EuMnO3 (Pnma): calculated and measured properties

Volume. Calculations give 11.42 Å³/atom with HSE06+D3, 11.86 Å³/atom with PBE+U, 11.37 Å³/atom with GGA-PBE, 10.8 Å³/atom with GGA-PBEsol, 11.71 Å³/atom with PBE0, 11.66 Å³/atom with revPBE, 11.15 Å³/atom with r2SCAN+D3, 11.7 Å³/atom with HSE, 11.23 Å³/atom with optB88-vdW, 11.49 Å³/atom with rVV10, 11.56 Å³/atom with r2SCAN0, 11.24 Å³/atom with r²SCAN, 10.33 Å³/atom with DFT-LDA and 11.62 Å³/atom with LAK. Measurements give 11.67 Å³/atom (diffraction).

Bulk modulus. Calculations give 157 GPa with GGA-PBE, 129 GPa with B3LYP, Reuss's bound, as under hydrostatic pressure, 187 GPa with DFT-LDA, 167 GPa with r2SCAN+U, Reuss's bound at 300 K, 156 GPa with PBE0, 182 GPa with r²SCAN, 165 GPa with HSE06+D3, Reuss's bound, as under hydrostatic pressure, 177 GPa with r2SCAN+U, 171 GPa with HSE06+D3, 166 GPa with GGA-PBEsol, 156 GPa with HSE, 137 GPa with B3LYP, 163 GPa with PBEsol, Reuss's bound at 300 K, on the crystal relaxed again in that and 166 GPa with r2SCAN0, Reuss's bound, as under hydrostatic pressure. Experiment gives 185 GPa (orthorhombic, 298 K, Birch-Murnaghan fit, K0' free, high-pressure synchrotron XRD) and 170 GPa (orthorhombic perovskite, 300 K, synchrotron powder XRD in diamond anvil cell).